Q: What does r²SCAN+rVV10 give for orthorhombic CuCs₃TeS₉ (Cmce)?
A: The mean atomic volume is 29.2 Å^3/atom.
Measurements on CuCs3TeS9 (Cmce) find a volume of 29.61 Å³/atom (diffraction).

Q: What does DFT-r2SCAN give for rhombohedral Ta₄Ti (R-3m)?
A: The mean atomic volume is 17.9 Å^3/atom.

Q: What does DFT-r2SCAN give for Y6Ag16Al7 (Fm-3m)?
A: The mean atomic volume is 19.3 Å^3/atom.

Q: What does DFT-r2SCAN give for Hf10RuSb5 (I422)?
A: The mean atomic volume is 21.0 Å^3/atom.

Task: estimate the DFT-r2SCAN result for cubic U₃SrTl₄O₁₂ (Im-3m).
Answer: mean atomic volume 16.8 Å^3/atom

Q: What does DFT-r2SCAN give for tetragonal AlRh₂TiLa (I-4m2)?
A: The mean atomic volume is 19.3 Å^3/atom.

Task: estimate the DFT-r2SCAN result for tetragonal Au₄AgPt₄ (I4/mmm).
Answer: mean atomic volume 16.4 Å^3/atom

Task: estimate the DFT-r2SCAN result for Li3Pr2(BO3)3 (P21/c).
Answer: mean atomic volume 10.5 Å^3/atom
When it is measured, the volume is 10.34 Å³/atom (diffraction).

Task: estimate the DFT-r2SCAN result for trigonal Tl₇Hg₂ (P-3m1).
Answer: mean atomic volume 29.4 Å^3/atom

Task: estimate the r²SCAN+rVV10 result for HgBi2 (P-3m1).
Answer: mean atomic volume 32.1 Å^3/atom

Q: What does DFT-r2SCAN give for tetragonal IrNiSb (P4/nmm)?
A: The mean atomic volume is 15.4 Å^3/atom.

Task: estimate the DFT-r2SCAN result for tetragonal Pt₆IrRh (P4/mmm).
Answer: mean atomic volume 14.9 Å^3/atom

Q: What does r²SCAN+rVV10 give for C36H28N2NiO2 (P-1)?
A: The mean atomic volume is 9.4 Å^3/atom.

Q: What does DFT-r2SCAN give for orthorhombic Ru₆TaY₅ (Immm)?
A: The mean atomic volume is 18.8 Å^3/atom.

Task: estimate the DFT-r2SCAN result for rhombohedral Ni₈Mg₃Y (R3m).
Answer: mean atomic volume 13.4 Å^3/atom

Q: What does r²SCAN+rVV10 give for C12H10I3N2Sb (P-1)?
A: The mean atomic volume is 14.7 Å^3/atom.

Task: estimate the DFT-r2SCAN result for cubic Pt₂Ni₂₁B₆ (Fm-3m).
Answer: mean atomic volume 9.8 Å^3/atom

Task: estimate the r²SCAN+rVV10 result for tetragonal BiAgBa₂ (P4/mmm).
Answer: mean atomic volume 36.5 Å^3/atom

Q: What does DFT-r2SCAN give for monoclinic InZnRhLa₂ (P2₁/m)?
A: The mean atomic volume is 25.6 Å^3/atom.

Task: estimate the DFT-r2SCAN result for monoclinic Sc₆Si₂TeSe₃ (C2/m).
Answer: mean atomic volume 21.4 Å^3/atom

Task: estimate the DFT-r2SCAN result for paraelectric NbLiO₃.
Answer: mean atomic volume 10.6 Å^3/atom
In experiments on NbLiO3 (R-3c), the volume is 10.29 Å³/atom (diffraction).

Q: What does DFT-r2SCAN give for monoclinic PuNpK₂N₄ (P2/m)?
A: The mean atomic volume is 17.0 Å^3/atom.

Task: estimate the DFT-r2SCAN result for orthorhombic Ni₂CeLaGe₄ (Amm2).
Answer: mean atomic volume 19.0 Å^3/atom

Q: What does DFT-r2SCAN give for orthorhombic CuCoLa₂Ge₄ (Amm2)?
A: The mean atomic volume is 19.7 Å^3/atom.